Simulation summary

Q: What does HSE06@PBE give for AgI$_{3}$Pb in Cmcm, #63?
A: The calculated lowest direct band-gap energy E$_{dir}$ is 2.742 eV.

Q: What does HSE give for AlInN$_{5}$Y$_{3}$ in R3m, #160?
A: The calculated lowest direct band-gap energy E$_{dir}$ is 2.488 eV.

Q: What does r2SCANh give for CsS$_{3}$ in P$\bar{1}$, #2?
A: The calculated lowest direct band-gap energy E$_{dir}$ is 2.603 eV.

Q: What does HSE06+D3(BJ) give for C$_{17}$H$_{15}$NO$_{4}$ in P1, #1 (+2% biaxial strain in (001), no Poisson relaxation)?
A: The calculated lowest direct band-gap energy E$_{dir}$ is 3.453 eV.

Task: estimate the TASK result for Bi$_{4}$CoRh$_{3}$S$_{4}$ in R3, #146.
Answer: calculated lowest direct band-gap energy E$_{dir}$ 0.913 eV

Task: estimate the DD-r2SCANH result for beta-InSe (uniaxially strained by +2% along [0001]).
Answer: calculated lowest direct band-gap energy E$_{dir}$ 1.732 eV
Experimentally, unstrained InSe (P63/mmc) has a band gap of 1.34 eV (12 K, photoluminescence).

Task: estimate the HSE06+D3 result for C$_{14}$H$_{8}$Se$_{2}$ in Pbca, #61 (at a pressure of 4 GPa).
Answer: calculated lowest direct band-gap energy E$_{dir}$ 2.873 eV and hole eff. mass (directional harmonic avg.) 0.973 m_0

Task: estimate the LDA result for C$_{31}$H$_{19}$N$_{3}$ in Cc, #9 (ε$_{biax}$ = -1.5% in the (001) plane).
Answer: calculated lowest direct band-gap energy E$_{dir}$ 2.194 eV